{"formula": "NiAs-type titanium monosulfide", "case": "Pt-for-Ti substitution, 1 of 18 replaced", "xc": "GFN1-xTB (tight binding)", "electronic density of states near the Fermi level (within about 0.4 eV) [states/eV per atom]": 3.151}
{"formula": "Hf5Fe2Au", "sg": "I4/mcm", "xc": "HSE06", "electronic density of states near the Fermi level (within about 0.4 eV) [states/eV per atom]": 0.615}
{"formula": "hexagonal zirconium sulfide Zr2S", "sg": "No. 194", "case": "Sn-for-Zr substitution, 1 of 16 replaced", "xc": "r2SCAN", "electronic density of states near the Fermi level (within about 0.4 eV) [states/eV per atom]": 0.473}
{"formula": "tetragonal intermetallic Ru2Al3", "sg": "No. 139", "case": "Li-for-Ru substitution, 25% Li substitution", "xc": "PBEsol", "electronic density of states near the Fermi level (within about 0.4 eV) [states/eV per atom]": 0.358}
{"formula": "Rh7Pt5", "sg": "C2/m", "case": "Au substituting for Pt (next to 3 Pt and 9 Rh), 20% Au", "xc": "r2SCAN+rVV10", "electronic density of states near the Fermi level (within about 0.4 eV) [states/eV per atom]": 1.529}
{"formula": "hexagonal lanthanum iron germanide LaFe3Ge2", "sg": "No. 194", "case": "Ga-for-Ge substitution, 1 of 12 replaced", "xc": "PBEsol", "electronic density of states near the Fermi level (within about 0.4 eV) [states/eV per atom]": 0.850, "spin polarization near the Fermi level [%]": -24.40, "total magnetization of the cell [μB]": 28.14, "largest local spin magnetic moment μ_spin [μB]": 2.472}
{"formula": "triclinic yttrium rhodium silicide Y3RhSi3", "sg": "No. 2", "case": "Ag-for-Rh substitution, 1 of 4 replaced", "xc": "r2SCAN+SOC", "electronic density of states near the Fermi level (within about 0.4 eV) [states/eV per atom]": 0.533}
{"formula": "tetragonal barium niobium oxide BaNb4O6", "sg": "No. 123", "case": "B-for-O substitution (6-fold site), 1 of 24 replaced", "xc": "BEEF-vdW", "electronic density of states near the Fermi level (within about 0.4 eV) [states/eV per atom]": 0.270}
{"formula": "trigonal SnTe2 (tin ditelluride)", "sg": "No. 164", "case": "neutral Sn antisite on the Te site, 27-atom supercell", "xc": "r2SCAN+D3(BJ)", "electronic density of states near the Fermi level (within about 0.4 eV) [states/eV per atom]": 0.523}
{"formula": "orthorhombic vanadium chromium aluminum boride VCr2AlB4", "sg": "No. 47", "case": "Fe-for-Cr substitution, 1 of 8 replaced", "xc": "PBEsol", "electronic density of states near the Fermi level (within about 0.4 eV) [states/eV per atom]": 0.407}
{"formula": "TiSi2", "sg": "P3212", "case": "Zn substituting for Ti, 1 in 9", "xc": "HISS+SOC", "remark": "doubtful: the average over energy may be far from the value at the Fermi level itself, and can even change the other way", "electronic density of states near the Fermi level (within about 0.4 eV) [states/eV per atom]": 0.266}
{"formula": "tetragonal nickel gallium oxide Ni2GaO4", "sg": "No. 141", "case": "Zn-for-Ga substitution, 1 of 4 replaced", "xc": "PBEsol", "electronic density of states near the Fermi level (within about 0.4 eV) [states/eV per atom]": 0.473, "spin polarization near the Fermi level [%]": 89.72, "total magnetization of the cell [μB]": 11, "largest local spin magnetic moment μ_spin [μB]": 1.094}
{"formula": "monoclinic ordered LaZnSi0.75Ge0.25", "sg": "No. 5", "xc": "HSE06", "electronic density of states near the Fermi level (within about 0.4 eV) [states/eV per atom]": 0.420}
{"formula": "CuAl2-type iron digermanide", "xc": "WC", "electronic density of states near the Fermi level (within about 0.4 eV) [states/eV per atom]": 0.554, "spin polarization near the Fermi level [%]": -30.79, "largest local spin magnetic moment μ_spin [μB]": 1.128, "experiment": "ordered moment 1.2 μB (tetragonal Al2Cu type, for Fe)"}
{"formula": "trigonal hafnium chromium aluminum carbide Hf3CrAl2C2", "sg": "No. 156", "xc": "PBEsol", "electronic density of states near the Fermi level (within about 0.4 eV) [states/eV per atom]": 0.478, "largest local spin magnetic moment μ_spin [μB]": 0.000, "spin polarization near the Fermi level [%]": 14.20}
{"formula": "triclinic ordered MoVS2.5Se1.5", "sg": "No. 1", "case": "Sc-for-Mo substitution (next to 3 S and 3 Se), 1 of 4 replaced", "xc": "r2SCAN+D3(BJ)-ATM", "remark": "doubtful: the cells may be in different spin or electronic states, so their differences needn't come from the stated change", "electronic density of states near the Fermi level (within about 0.4 eV) [states/eV per atom]": 0.420}